Computed values

Within r²SCAN+rVV10, CsPt$_2$O$_3$ (P$\bar{3}$m1) is found to have a minimum optical phonon frequency at q = 0 of 38 cm^-1 and a highest Γ-point phonon frequency including LO–TO splitting of 611 cm^-1.
Zn$_3$SiSb$_2$Te$_2$ (P$\bar{4}$m2) was studied in r²SCAN+rVV10, where its volume equals 27.6 A^3/atom.
Within r2SCAN, Cs$_2$Fe$_2$O$_3$F$_2$ (R$\bar{3}$c) is found to have a net spin moment of 0.00 Bohr magnetons per atom.
GdAgSi (P$\bar{6}$m2) was studied in r2SCAN, where its net spin moment equals 2.47 Bohr magnetons per atom.
α-GeSe (Pnma) was studied in HSE06, where its calculated minimum vertical gap between the valence and conduction bands equals 1.34 eV. Experiment gives it a smallest direct gap of 1.15 eV (single crystal, room-temperature absorption).
Within r2SCAN, KBr3 (P4/mmm) is found to have a net spin moment of 0.00 Bohr magnetons per atom.
Li$_2$WS$_4$ (I$\bar{4}$) was studied in LDA, where its density equals 3.73 g/cc.
Within r²SCAN+rVV10, Rb$_4$CuAlTe$_4$ (I222) is found to have a net spin moment of 0.00 Bohr magnetons per atom.
Within PBE, CaHf$_2$SnO$_6$ (R$\bar{3}$) is found to have a calculated minimum vertical gap between the valence and conduction bands of 3.81 eV.
(ClOF$_3$)$_2$(Cl$_2$) (P$\bar{1}$) was studied in r²SCAN+rVV10, where its density equals 2.40 g/cc, its energy relative to the most stable decomposition products equals 37 meV per atom and its cohesive energy equals 1.86 eV/atom.
Within r²SCAN+rVV10, Rh3SeI7 (P3m1) is found to have an enthalpy of formation of -0.34 eV/atom.
Within HSEsol, KLiCd$_3$S$_4$ (R3m) is found to have a calculated E$_{gap}$ of 2.25 eV.